## β-Ca3N2
r²SCAN results
ΔEf: -0.94 eV per atom
experiment: Ca3N2 (Ia-3): formation enthalpy -439 kJ/mol (by oxide melt drop solution calorimetry)